Within HSE06, LiBC2O6 [C2221, orthorhombic] is found to have a computed electronic band gap of 7.88 eV.
BaWO4 [Cmcm, orthorhombic] was studied in HSE06, where its computed electronic band gap equals 6.28 eV.
Cs2AgCuF5 [I4mm, tetragonal] was studied in r²SCAN, where its computed electronic band gap equals 1.42 eV.
Ba3PtSn [Pnma] was studied in r²SCAN, where its computed electronic band gap equals 0.14 eV.
Within HSE06, IrSBr [R-3, rhombohedral] is found to have a computed electronic band gap of 2.18 eV.
Measurements on SrSb2O6 (P-31m) find a band gap of 5.0 eV (powder, optical). Within G0W0 with spin-orbit coupling, PbSb2O6-type SrSb2O6 [P-31m] is found to have a computed electronic band gap of 5.69 eV.
Cs3Pd(CN)3 [P-62m, hexagonal] was studied in r²SCAN, where its computed electronic band gap equals 2.24 eV.
Within HSE06, scheelite-type KOsO4 is found to have a computed electronic band gap of 1.63 eV.
NaLiBe2F6 [C2/c, monoclinic] was studied in HSE06, where its computed electronic band gap equals 10.32 eV.
GaNbO4 [P-421m] was studied in DD-RSH-CAM with spin-orbit coupling, where its computed electronic band gap equals 4.33 eV.
MnFe2Si2 [P4/m, tetragonal] was studied in PBE, where its computed electronic band gap equals 0.00 eV.
Cs2KAuO2 [P42/mnm, tetragonal] was studied in HSE06, where its computed electronic band gap equals 2.71 eV.
Within r²SCAN, SrRh2BeSi [I4mm, tetragonal] is found to have a computed electronic band gap of 0.00 eV.
As measured, BiOF (P4/nmm) has a band gap of 3.6 eV (matlockite (PbFCl) type). zavaritskite (BiOF) was studied in DD-r2SCANH with spin-orbit coupling, where its computed electronic band gap equals 4.87 eV.
Within r²SCAN, YIn [P4/mmm, tetragonal] (spin-restricted) is found to have a computed electronic band gap of 0.00 eV.
Within HSE06, CsSnI3 [R-3c, rhombohedral] is found to have a computed electronic band gap of 0.82 eV.
CI6Cl3 [Cm, monoclinic] was studied in HSE06, where its computed electronic band gap equals 1.79 eV.
Measurements on GeO2 (rutile, P42/mnm) find a band gap of 4.68 eV. Within HSE06, GeO2 [I-43m, cubic] is found to have a computed electronic band gap of 5.81 eV.
NaClO4·H2O [Pna21] (start: r²SCAN) was studied in GW (G₀W₀@r2SCAN), where its computed electronic band gap equals 10.02 eV.
Within an optimally tuned hybrid with spin-orbit coupling, SbAsTe3 [R3c] is found to have a computed electronic band gap of 1.19 eV.
Within HSE06, BaMgMo2O8 [C2/c, monoclinic] is found to have a computed electronic band gap of 5.81 eV.
Within r2SCAN+rVV10, KNbSe2 [P-6m2, hexagonal] is found to have a computed electronic band gap of 0.85 eV.
As measured, CdBr2 (R-3m) has an optical gap of 4.96 eV (lowest exciton absorption band). 4H-CdBr2 was studied in HSE06, where its computed electronic band gap equals 4.07 eV.
Cr3TeBr4Cl3 [P3m1] was studied in HSE06, where its computed electronic band gap equals 2.58 eV.